Task: estimate the AM05 result for niobium triselenide in P21/m, monoclinic.
Answer: bulk elastic modulus 16 GPa

Q: What does rVV10 give for zirconium germanate in I41/a, tetragonal?
A: The bulk elastic modulus is 203 GPa.
Experimentally, ZrGeO4 (I41/a) has a bulk modulus of 238 GPa.

Q: What does LAK give for YNi2B2C in I4/mmm?
A: The bulk elastic modulus is 180 GPa.
Measurements on it find a bulk modulus of 200 GPa (298 K, compression under pressure).

Task: estimate the HSE06+D3 result for euclase (BeAlSiO4(OH)).
Answer: bulk elastic modulus 160 GPa
Experimentally, it has a bulk modulus of 159 GPa (euclase, single crystal, isothermal, pressure derivative assumed 4, static compression).

Task: estimate the GGA-PBEsol result for alpha-lithia.
Answer: bulk elastic modulus 83 GPa
Experimentally, it has a bulk modulus of 89 GPa (room temperature or extrapolated to static limit).

Task: estimate the rVV10 result for rock-salt CaTe in Fm-3m.
Answer: bulk elastic modulus 38 GPa
Experimentally, CaTe (Fm-3m) has a bulk modulus of 42 GPa (powder).

Task: estimate the rVV10 result for niobium metal in Im-3m, cubic.
Answer: bulk elastic modulus 171 GPa
Experimentally, Nb (Im-3m) has a bulk modulus of 170.2 GPa (bcc).

Task: estimate the rev-vdW-DF2 result for ZnAl2O4 spinel in Fd-3m.
Answer: bulk elastic modulus 196 GPa
In the lab, it shows a bulk modulus of 201.7 GPa (normal spinel, high-pressure powder X-ray diffraction).